First-principles data

Formula & Space group & System & Theory & Fraction of atoms, not counting oxygen and hydrogen, that pass into solution or the gas phase at pH 7 and a potential of 1.23 V [%] & PBR based on oxygen-containing solid products (pH 7, 1.23 V) \\
\hline
cubic Mg$_3$NiO$_4$ & Pm$\bar{3}$m, no. 221 & pH: 7 & a Pourbaix diagram (r²SCAN+U, with tabulated energies of ions and oxides) & 100 & 0.0 \\